First-principles data

When SrSnO3 [Imma] (+1.5% biaxial strain in the (001) plane) is calculated with GGA-PBE, the ΔE vs. the undeformed cell is 4.567 meV/atom and the avg. in-plane stress (+ = tension) is 3.623 GPa. We ran GGA-PBE on LiCu3In2 [P-3m1] and found that its D(E) averaged from about 0.4 eV below to about 0.4 eV above EF is 0.374 states/eV per atom. When HfSiC2 [P3m1] (ordered P3m1 structure with 12% unlike-atom pairs) is calculated with HSE06@PBE, the theoretical Eg is 1.47 eV. We ran GGA-PBE on Pt [Fm-3m] and found that its elastic stiffness constant C44 is 71.70 GPa, its Hill-averaged Poisson ratio is 0.401, its aggregate compressional wave velocity VP is 3.877 km s⁻¹, its isotropic aggregate VS is 1.575 km s⁻¹ and its θD from the mean sound velocity is 212.4 K. In experiments on Pt (Fm-3m), the C44 is 77 GPa (extrapolated to 0 K), the Poisson's ratio is 0.39, the longitudinal speed of sound is 3.96 km/s (polycrystal, 293 K), the transverse speed of sound is 1730 m/s (293 K) and the Debye temperature is 229 K (calorimetric, low-temperature limit). When ordered In0.5Ga0.5N [Cm] (-1% uniaxial deformation along [001]) is calculated with PBE+D3(BJ), the theoretical Eg is 0.52 eV. As measured, In0.5Ga0.5N (alloy, wurtzite, P63mc) has a band gap of 1.75 eV (film, 295 K, optical absorption). We ran SevenNet-0 (machine-learned potential) on SnSi5C4Ge2 [P3m1] and found that its average volume per atom is 14.3 Å³/atom. When NbAlN [P4/nmm] is calculated with r²SCAN, the D(E) averaged from about 0.2 eV below to about 0.2 eV above EF is 0.349 states/eV per atom. We ran r²SCAN on MgCdZnO3 [P21] (ε_biax = -3% in the (001) plane) and found that its unit cell dimension a is 3.264 Å, its lattice parameter b is 5.406 Å, its length of lattice vector c is 8.882 Å, its crystallographic density Dx is 5.392 g/cc, its average nearest-neighbor distance is 1.987 Å and its shortest Mg nearest-neighbour distance is 1.922 Å. When ordered Li4Si0.5Ge0.5O4 [Amm2] (uniaxial ε_[010] = +1.6%, ε⊥ = 0) is calculated with GGA-PBE, the electron band mass is 0.63 m0. When FeCoB2 [P21/m] (ε_biax = +2.4% in the (010) plane) is calculated with GGA-PBEsol, the unit cell dimension a is 3.992 Å, the lattice parameter b is 2.959 Å, the length of lattice vector c is 5.643 Å, the crystallographic density Dx is 7.251 g/cc, the average nearest-neighbor distance is 1.971 Å and the shortest Fe nearest-neighbour distance is 2.108 Å. We ran PET-OMAD-S (machine-learned potential) on NaHg3 [Pm-3m] and found that its formation energy from the elements is -0.21 eV/atom. We ran SevenNet-0 (machine-learned potential) on ordered ZnGe0.5Si0.5N2 [Pc] and found that its lowest Γ-point phonon frequency excluding acoustic modes (imaginary reported as negative) is 129.5 cm^-1. When KNO3 [R3m] (+3% uniaxial deformation along [1-100]) is calculated with GGA-PBE, the ΔE vs. the undeformed cell is 0.918 meV/atom and the stress along the uniaxial loading direction (positive for tension) is 0.743 GPa. We ran GGA-PBEsol on RuGe [Pm-3m] (at the lattice parameters of RuSi) and found that its theoretical Eg is 0.00 eV. As measured, unstrained RuGe (B20 cubic, P213) has a band gap of 0.15 eV (ceramic, electrical resistivity). When Ge3Si3N8 [Pm] (-1% biaxial strain in the (100) plane) is calculated with DFT-LDA (remark: doubtful), the hole conductivity effective mass (directional harmonic mean) is 1.545 m0. When In2AlN3 [Cmc21] is calculated with HSE06@PBE, the theoretical Eg is 1.45 eV. When ordered Hf0.25Zr0.75O2 [P-4m2] (at the lattice parameters of HfTi3O8) is calculated with PW91, the theoretical Eg is 3.96 eV. When TaWSe3Te [P3m1] (uniaxial ε_[1-100] = +2%, ε⊥ = 0) is calculated with rev-vdW-DF2, the average nearest-neighbor distance is 2.613 Å, the shortest Se nearest-neighbour distance is 2.575 Å and the longest center-to-vertex distance in the Se coordination polyhedron is 2.597 Å. When Nb [Im-3m] (-1% biaxial strain in the (001) plane) is calculated with SevenNet-l3i5 (machine-learned potential), the average volume per atom is 18.2 Å³/atom. When unstrained Nb (Im-3m) is measured, the volume is 18.56 Å³/atom (diffraction). We ran GGA-PBEsol on LaBi2FeO6 [R3] (external pressure of 5 GPa) and found that its largest on-site spin moment is 3.910 Bohr magnetons. When ordered VS1.5Se0.5 [P3m1] is calculated with GGA-PBEsol (remark: doubtful: it includes the strain energy of another functional's geometry), the formation energy from the elements is -0.90 eV/atom. When ordered Hf0.75Ti0.25O2 [Pmm2] is calculated with GGA-PBE, the theoretical minimum direct band gap is 2.786 eV. We ran MACE-MPA-0+D3(BJ) (machine-learned potential) on ordered GaTe0.5Se0.5 [R3m] and found that its average volume per atom is 27.0 Å³/atom. We ran BLYP on wurtzite BP and found that its θD from the mean sound velocity is 1060 K. When BP (adamantine, F-43m) is measured, the Debye temperature is 975 K (single crystal).